[GGA-PBEsol] CuAu-ordered InGaP2 (P-4m2), Sn substituting for Ga, 1 in 8: length of lattice vector a = 4.028 Å, length of lattice vector c = 5.714 Å, mean distance between the dopant and its 4 nearest neighbours = 2.578 Å, per-atom volume change ΔV/V0 = 2.384 %
[DFT-LDA] WMoS4 (Pm), sheet, 2-layer stack (remark: doubtful): electron affinity (EA) = 4.19 eV
[MEAM (force field)] LiMg3 (Fm-3m): VRH shear modulus G = 14.07 GPa, E_VRH = 36.45 GPa, mixing energy relative to Li and Mg in the Im-3m structure = -23.89 meV atom⁻¹, Hill-averaged Poisson ratio = 0.295
[PBE+D3] Cd2SbPS6 (Cm): effective mass of electrons = 0.24 mₑ
[EAM (force field)] TiTaW2 (Cmm2): mean atomic volume = 16.8 Å³ per atom
[GFN1-xTB (tight binding)] Al4AsP3 (Cm): mean atomic volume = 21.4 Å³ per atom
[GGA-PBEsol] Si5C2Ge3 (Cm): length of lattice vector a = 11.67 Å, length of lattice vector b = 3.525 Å, length of lattice vector c = 8.882 Å, mass density = 3.965 g cm⁻³, mean nearest-neighbor separation = 2.096 Å, conventional unit-cell parameter β = 118.7 deg
[GGA-PBE] Al6Se5S, sheet: electron affinity (EA) = 3.88 eV
[RPBE] MnP-type NiSi (Pnma), (0 0 1) surface, slab thickness = 11.3 Å: electronic DOS in a window of about ±0.2 eV centered on the Fermi energy = 0.404 states/eV per atom
[GGA-PBEsol] α-Ga2O3 (R-3c), (0001) surface, 4.5 Å film: electron affinity (EA) = 3.81 eV; vs observed: Ga2O3 (C2/m): electron affinity = 4 eV (approximate)
[GGA-PBEsol] Ag3Sb (Pmm2), Mg substituting for Ag (site 3 of 3), 1 in 24: substitutional energy = -0.64 eV
[PET-OMat-S (machine-learned potential)] TaPb2SiGe4 (P-42m): formation enthalpy = 0.44 eV/atom
[GGA-PBE] AlAs, cadmium substituting for aluminum, 1/27 substitution: length of lattice vector a = 5.743 Å, mean distance between the dopant and its 4 nearest neighbours = 2.619 Å, per-atom volume change ΔV/V0 = 0.763 %
[revTPSS] hexagonal Na3Sb, (10-10) surface, slab thickness = 9.2 Å (remark: doubtful: it includes the strain energy of another functional's geometry): surface energy = 0.68 J/m2
[revPBE] MgZnO2 (P3m1): theoretical largest gap near EF = 1.774 eV, theoretical energy of the lowest unoccupied state relative to the highest occupied state = 1.774 eV; vs observed: MgZnO2 (alloy, P63mc): band gap = 4.5 eV (film)
[GGA-PBEsol] TiW (Cmmm), (100) surface, 6.3 Å film: mean nearest-neighbor separation = 2.621 Å, z_max − z_min of the slab's atomic positions = 4.680 Å, minimum nearest-neighbour distance = 2.598 Å
[PBE+D3(BJ)] RuOCl2 (Immm), sheet, 2-layer stack: mean nearest-neighbor separation = 2.113 Å, vertical distance between the top and bottom atoms = 8.933 Å, mean interlayer distance = 5.700 Å
[HSE] TaNbP2 (Imm2), (010) surface, 10.0 Å film (remark: doubtful: the step to a band edge, which was taken from another method's bands, may not hold here): work function = 4.90 eV
[GGA-PBEsol] Cd4ZnSe4S (Cm): hole eff. mass (directional harmonic avg.) = 0.175 mₑ, ΔE_mix vs. Cm Cd4ZnS5 and Cm Cd4ZnSe5 = 6.319 meV atom⁻¹
[HSE] CuTaS3 (Pnma), (001) surface, 5.8 Å film: ionisation energy = 6.10 eV
[GGA-PBE] Rb2S3 (Cmc21), (1 0 0) surface, slab thickness = 3.7 Å (remark: doubtful: it includes the strain energy of another functional's geometry): surface energy = 0.32 J/m2
[GGA-PBEsol] Al2PSb (R3m), (11-20) surface, slab thickness = 8.2 Å: ionisation energy = 5.16 eV
[GGA-PBE] InGaAl2P4 (Pm): theoretical largest gap near EF = 1.385 eV, theoretical energy of the lowest unoccupied state relative to the highest occupied state = 1.385 eV
[r2SCAN+D3(BJ)] Ga2ScN3 (Cm): ⟨ε∞⟩ = 5.832, directionally averaged long-wavelength refractive index = 2.415